Simulation summary

* TlLa4Te3 (space group I4/mmm): r²SCAN+rVV10 magnetic moment per atom 0.00 μB per atom
* La2SeF4 (space group R-3m), (10-11) surface: r2SCAN E_vac − E_VBM 5.53 eV
* Ba11Cd8Bi14 (space group C2/m): r2SCAN cell volume per atom 36.9 Å³/atom
* Zr2Ga (space group I4/mcm): r2SCAN smallest principal value of the phonon-limited resistivity tensor at room temperature 26.51 μΩ·cm
* Sr2CaRh (space group Cmcm): r²SCAN+rVV10 density 3.84 g/cm3, energy relative to competing phases 36 meV per atom, atomization energy per atom 3.16 eV atom⁻¹, density of states at the Fermi level 0.62 per eV per atom
* YSc2N3 (space group P-3m1): perturbation theory (r²SCAN) high-frequency dielectric constant used as input to AMSET 10.2
* Cu2Ga2Te3Se (space group C2): strained cells' stresses (r²SCAN) input longitudinal modulus for the AMSET calculation 96 GPa
* Mg2ZnS3 (space group Cc): r2SCAN density 2.69 g/cm3, energy relative to competing phases 31 meV per atom, atomization energy per atom 3.71 eV atom⁻¹
* Mg4AuHg (space group Pmc21): r2SCAN bulk modulus B_0 59 GPa
* Na5Mg3Sb2O10 (space group P1): r²SCAN+U static dielectric constant ε_0 11.1
* wurtzite cadmium sulfide (space group P63mc), temperature: 300: PBEsol lattice thermal conductivity along the most conductive direction at room temperature from the Boltzmann transport equation with PBEsol 13.43 W/m·K, average lattice thermal conductivity of the isotopically pure crystal at room temperature (BTE, PBEsol) 13.22 W/m·K, four-phonon scattering fraction for heat-carrying phonons at room temperature (BTE, PBEsol) 36.9 %, thermal-conductivity-weighted median phonon mean free path Λ_50 at room temperature (Boltzmann transport, PBEsol) 134.3 nm, PBEsol lattice thermal conductivity κ_a at room temperature from the Peierls–Boltzmann equation 12.27 W/m·K, lattice thermal conductivity along the b axis at room temperature from the Boltzmann transport equation with PBEsol 12.27 W/m·K [expt.: thermal conductivity = 14 W/(m K) (greenockite, in the basal plane)]
* CaIn2O4 (calcium indate) (space group P21/c): r²SCANh (remark: without LO-TO splitting) ω_max(Γ) 703 1/cm
* ScNb3C4 (space group Cmmm): r2SCAN ratio of the second-largest to the largest principal plasma energy 1, solar absorption efficiency of a flat surface 48 %, T_vis (daylight, 10 nm thick film) 37 %, −Re(ε)/Im(ε) at a wavelength of 633 nm 0.00, optical reflectivity at a wavelength of 633 nm 34 %, reflectance difference between polarizations at 633 nm 5 points
* YAlSe3 (space group Pnma): MPB, on r²SCAN with the gap of HSE06 smallest centre-to-centre separation of a waveguide pair at λ = 1550 nm 1195 nm
* KBS2 (potassium metathioborate) (space group R-3c): Boltzmann equation in r²SCAN mean phonon Γ/ω at room temperature (r2SCAN BTE) 11.84 %
* Hf3CBi (space group Pm-3m): r²SCAN+rVV10 cell volume per atom 18.7 Å³/atom
* RbSn3As3 (space group Pnma): Boltzmann equation in r²SCAN+rVV10 off-diagonal share of the lattice thermal conductivity at room temperature from r2SCAN Boltzmann transport 5.53 %, highest-to-lowest directional ratio of lattice thermal conductivity κ_l at room temperature obtained by solving the BTE with r2SCAN force constants 7.89, minimum over directions of the lattice thermal conductivity κ_l at room temperature from r2SCAN Boltzmann transport 0.44 W/m·K, mean phonon Γ/ω at room temperature (r2SCAN BTE) 1.12 %, average lattice thermal conductivity at room temperature (r2SCAN+rVV10) 1.61 W/m·K
* HfTi2C3 (space group P-3m1), spin polarisation off: r2SCAN theoretical E_g 0.00 eV
* ordered InAs0.5P0.5 (space group P-4m2): an independent-particle absorption spectrum (r²SCAN+rVV10, shifted to HSE06's gap) absorption onset (α = 1 μm⁻¹) 0.95 eV, long-wavelength birefringence in the independent-particle approximation 0.003, spread in the absorption edge across light polarizations 0.02 eV, long-wavelength refractive index (IPA) 3.21, ε_∞ (IPA) 10.31, theoretical maximum solar cell efficiency for a film 50 nm thick 11.2 %
* Tl6WO12 (space group R-3), (0001) surface: r2SCAN E_vac − E_VBM 7.04 eV
* CuAu-ordered copper indium sulfide: r²SCAN, Reuss's bound at 300 K r2SCAN-calculated K_Reuss at room temperature 71.2 GPa [expt.: CuInS2 (chalcopyrite, I-42d): bulk modulus = 71.1 GPa]
* SrCu2GeSe4 (space group Ama2): r2SCAN (remark: without LO-TO splitting) ω_max(Γ) 280 1/cm
* ScAlO3 perovskite (space group Pnma): r²SCAN+rVV10 cell volume per atom 9.2 Å³/atom [expt.: volume = 9.30 Å³/atom (293 K, diffraction)]
* ordered Ga0.5Al0.5Sb (space group R3m), temperature: 300: PBEsol κ_lat,c (300 K, BTE, PBEsol) 29.62 W/m·K
* ilmenite-type magnesium titanate: r2SCAN r2SCAN-calculated ε_inf 4.36
* Sr2Zn7 (space group R-3m): phonons alone in r²SCAN, at 300 K conduction-electron mean free path at room temperature calculated with r2SCAN plus any correction for spin-orbit interaction 4.2 nm, phonon-limited electrical resistivity at room temperature (r2SCAN, including any spin-orbit correction) 42.30 μΩ·cm
* AgCuZnSnSe4 (space group I-4): QSGW with the vertex bandgap E_g (QSGW + vertex) 0.96 eV, minimum direct band gap from QSGW with vertex corrections 0.96 eV [expt.: AgCuZnSnSe4 (alloy, I-4): band gap = 1.12 eV (film)]
* Fe2Ni5Ga (space group Fmmm): r2SCAN density 8.82 g/cm3, energy relative to competing phases 30 meV per atom, atomization energy per atom 4.60 eV atom⁻¹, density of states at the Fermi level 0.61 per eV per atom
* Ga2SbS4 (space group P4/nnc): r²SCAN+rVV10 density 3.96 g/cm3, energy relative to competing phases 0 meV per atom, atomization energy per atom 3.68 eV atom⁻¹
* LaCdTl (space group P63/mmc): r2SCAN density 8.91 g/cm3, energy relative to competing phases 57 meV per atom, atomization energy per atom 2.83 eV atom⁻¹, density of states at the Fermi level 0.49 per eV per atom
* TiNiSi-type LaPdSn: PBEsol magnetic moment per atom 0.00 μB per atom
* Fe8Co2Si(201) surface (space group C2/m): r2SCAN surface energy γ 2.63 J/m2